Simulation summary

In experiments on Ag (Fm-3m), the volume is 17.06 Å³/atom (diffraction). With GGA-PBE, we obtain for Ag (Fm-3m) a V/N of 18 Å3/atom. With GGA-PBEsol, we obtain for orthorhombic magnesium dichloride (Pnnm, orthorhombic) a B_0 of 37 GPa.